Computed values

GFN1-xTB (tight binding) run on InGa₃Al₄As₈ (R3m, #160) finished: average volume per atom = 22.9 Å^3/atom
r2SCAN meta-GGA run on Rb2NbVS4 (P-6m2) finished: average volume per atom = 20.5 Å^3/atom
MACE-MPA-0 (machine-learned potential) run on WP (Fm3̄m, #225) finished: average volume per atom = 15.2 Å^3/atom; vs measured: WP (Pnma): volume = 14.39 Å³/atom (diffraction)
HSE06 hybrid DFT run on Hf₂Mg₂C (R3̄m, #166) finished: average volume per atom = 19.9 Å^3/atom
SCAN+rVV10 run on Sc₅AsS₄ (Immm, #71) finished: average volume per atom = 18.1 Å^3/atom
DFT (PBEsol) run on LaPbO2Br (I4mm) finished: average volume per atom = 21.3 Å^3/atom
MEAM (force field) run on TiNiAl₆ (C2, #5), -0.8% uniaxial deformation along [100] finished: average volume per atom = 15.2 Å^3/atom
SevenNet-0 (machine-learned potential) run on PbSn₂Se₃ (Immm, #71) finished: average volume per atom = 28.6 Å^3/atom
MACE-MPA-0 (machine-learned potential) run on InCdBi (Pnma, #62) finished: average volume per atom = 28.9 Å^3/atom
r2SCAN meta-GGA run on Nb3SbC (Cmcm) finished: average volume per atom = 16.4 Å^3/atom
DFT (PBEsol) run on Mn₂Pt₃Ni₂ (Cm, #8) finished: average volume per atom = 13.2 Å^3/atom
r2SCAN meta-GGA run on Na₂MnS₂ (Ibam, #72) (remark: not the ground state) finished: average volume per atom = 22.0 Å^3/atom
PET-OMAD-S (machine-learned potential) run on Pd₄AuIn (C2/m, #12), ε_biax = +0.8% in the (001) plane finished: average volume per atom = 15.7 Å^3/atom
DFT (PBEsol) run on MnCr6Al6 (Immm) finished: average volume per atom = 13.7 Å^3/atom
DFT (PBEsol) run on Mg2ZnO3 (I4/mmm), -1% biaxial strain in the (100) plane finished: average volume per atom = 9.3 Å^3/atom
r2SCAN meta-GGA run on Ca₃In₂Ge₄ (C2/m, #12) finished: average volume per atom = 24.4 Å^3/atom
HSE06 hybrid DFT run on SrCu₂GeSb₂ (P3̄m1, #164), ε_biax = +1% in the (0001) plane finished: average volume per atom = 23.2 Å^3/atom
SevenNet-l3i5 (machine-learned potential) run on BaIrAlO6 (P-31m) finished: average volume per atom = 14.8 Å^3/atom
BLYP run on TiTaRh₅Pt (Pmm2, #25) finished: average volume per atom = 15.4 Å^3/atom
DFT-LDA run on chalcopyrite CuGaTe₂ (I4̄2d, #122), +1.5% uniaxial deformation along [100] finished: average volume per atom = 26.0 Å^3/atom
r2SCAN meta-GGA run on B₂AsBi (R3m, #160), +2% uniaxial deformation along [112̄0] finished: average volume per atom = 17.3 Å^3/atom
DFT (PBEsol) run on SrGeH₆ (R3̄m, #166) finished: average volume per atom = 10.0 Å^3/atom
PET-OMat-S (machine-learned potential) run on SrSn3Ti4O12 (Amm2), -1% uniaxial strain along [010] finished: average volume per atom = 14.1 Å^3/atom
HSE06+D3 run on AuC₆F₅ (Cmcm, #63) finished: average volume per atom = 13.5 Å^3/atom